Simulation summary

| Compound | Space group | System | Method | Remark | Result | lab value |
|---|---|---|---|---|---|---|
| W2Mn4GeSi | P4/mmm | - | r2SCAN | - | atomic volume 12.3 Å3/atom | - |
| MnFe₅GeGa | Amm2 | under uniaxial strain of +1.5% in the [010] direction | LDA | - | net spin moment 1.29 Bohr magnetons per atom | - |
| PbSi₇C₂ | Imm2 | - | PET-OMat-S (machine-learned potential) | - | bulk modulus 93 GPa | - |
| cubic caesium lead chloride | Pm-3m | under uniaxial strain of +3% in the [110] direction | GW (G0W0 from PBE) | - | calculated bandgap 3.35 eV | - |
| FeTi2Ga2 | P4/mbm | +3% biaxial strain in the (001) plane, other dimensions held | PBEsol | - | net spin moment 0.20 Bohr magnetons per atom | - |
| U₂NiZnSn₂ | P-6m2 | +3% isotropic strain within the (0001) plane | PBEsol | doubtful: the result may have an error that comes from the set-up or the analysis | largest on-site spin moment 2.080 μB | - |
| iron monoaluminide (FeAl) | Pm-3m | under uniaxial strain of +2% in the [110] direction | HSE06 | doubtful: the cells may be in different spin or electronic states, so their differences needn't come from the stated change | net spin moment 1.19 Bohr magnetons per atom | - |
| elemental silicon-II | - | - | PBEsol | - | atomic volume 15.0 Å3/atom | Si (Fd-3m): volume = 20.02 Å³/atom (300 K, diffraction) |
| CsRbCu2SSe | Amm2 | - | PBEsol | - | CBM effective mass 0.37 mₑ | - |
| KCuC2 | P4/mmm | - | PBEsol | - | softest optical mode frequency at q = 0 (negative if unstable) 63.08 cm⁻¹; strong-absorption onset (α = 10 μm⁻¹) 2.057 eV; R at 589 nm 25.55 %; n(589 nm) 2.882; Im(ñ) at 589 nm 0.645; n(193 nm) 1.628 | - |
| Sr₂MgH₆ | P-3m1 | under uniaxial strain of +1% in the [11-20] direction | PBEsol | doubtful | CBM effective mass 0.40 mₑ | - |
| monoclinic Ba₂BiTaO₆ | - | - | AM05 | - | atomic volume 15.6 Å3/atom | - |